Relaxed structures from a DFT study of GaP (F-43m) with Zn on 6.25% of the Ga sites (1.5×10²¹ cm⁻³); periodic array of neutral dopants, at the undoped r2SCAN lattice

They can include metastable forms, forms that only their symmetry keeps from distorting, and reference structures, such as a clean host or a free molecule. Many lattices were held, and may come from another functional.

A doped cell (Ga15ZnP16), relaxed in r2SCAN on the undoped crystal's lattice:
{"group": "I-43m", "cell": {"a": 10.904}, "sites": [["Ga", "6b", 0, 0, 0.5], ["Ga", "24g", 0.0017, 0.2493, 0.2493], ["P", "8c", 0.1245, 0.1245, 0.1245], ["P", "24g", 0.1246, 0.1246, 0.6255], ["Zn", "2a", 0, 0, 0]]}
